Simulation summary

1. MnSb₂S₄ (No. 72): r2SCAN+rVV10 volume per atom 26.3 Å³/atom [experimental value: MnSb2S4 (Pnma): volume 22.45 Å³/atom (diffraction)]